How well do first-principles methods describe C6H9Cl3O (P21/c)?

Volume. Calculations give 11.34 Å³/atom with r2SCAN+rVV10. In the lab it is 12.29 Å³/atom (178 K, diffraction).